Simulation summary

Task: estimate the B3PW91 result for zinc-blende AlN (-0.75% axial strain in the [111] direction).
Answer: calculated minimum direct energy gap 5.907 eV
Experiment gives AlN (F-43m) a smallest direct gap of 5.93 eV (film, spectroscopic ellipsometry).

Q: What does DFT (r2SCAN) give for monoclinic BiBaO3 in C2/m, #12 ([100], [010] shear strain component = +3.38%) (remark: doubtful)?
A: The calculated minimum direct energy gap is 1.248 eV.

Task: estimate the DFT (PBEsol) result for NiCo2Ti in P4/mmm, #123.
Answer: volume 11.1 Å^3/atom

Task: estimate the HSE06@PBE result for Rb2GeS3 in C2/m (+4.5% biaxial strain in the (001) plane).
Answer: calculated minimum direct energy gap 3.459 eV

Task: estimate the rSCAN result for Ti4CN in I-4m2 (-1% biaxial strain in the (001) plane).
Answer: volume 12.8 Å^3/atom

Task: estimate the DFT (PBE) result for Cd3In2 in P-3m1.
Answer: density of electronic states g(E) within roughly 0.2 eV on either side of the Fermi level 0.403 states/eV per atom

Q: What does SevenNet-l3i5 (machine-learned potential) give for NbZrPb2O6 in P4/mmm, #123 (remark: without LO-TO splitting)?
A: The highest Γ-point phonon frequency is 693 cm^-1.

Task: estimate the DFT (PBEsol) result for CaZnO2 in C2/m (remark: doubtful).
Answer: average nearest-neighbor distance ⟨dNN⟩ 2.082 Å

Task: estimate the MACE-MPA-0 (machine-learned potential) result for HfZrBa2O6 in P4/mmm, #123.
Answer: volume 15.1 Å^3/atom

Q: What does DFT (PBE) give for K2NiF4-type HfSr2O4 (biaxially strained by +0.8% in the (100) plane)?
A: The strain energy Es is 1.558 meV/atom and the avg. in-plane stress (+ = tension) is 2.198 GPa.

Task: estimate the DFT (PBE) result for Nb2TaAsP2 in Cm, #8.
Answer: cell length a 12.03 Å, b lattice parameter 3.379 Å, cell length c 10.16 Å, volumetric mass density 8.444 g/cm³, average nearest-neighbor distance ⟨dNN⟩ 2.554 Å and ∠(a, c) of the conventional cell 106.3 °

Task: estimate the MACE-MPA-0 (machine-learned potential) result for La2PtGeO6 in R-3.
Answer: enthalpy of formation -2.30 eV per atom